First-principles data

Crystal, Space group, experimental value, Theory, Result
CuAu-ordered CuInS2, -, CuInS2 (I-42d): volume = 21.04 Å³/atom (diffraction), DFT-LDA, volume 20.3 Å³/atom
Mn2FeGa, P4/mmm, -, AM05, electronic DOS in a window of about ±0.4 eV centered on the Fermi energy 0.929 states/eV per atom; spin polarisation in the vicinity of the Fermi level 13.89 %; maximum local spin moment 1.925 μB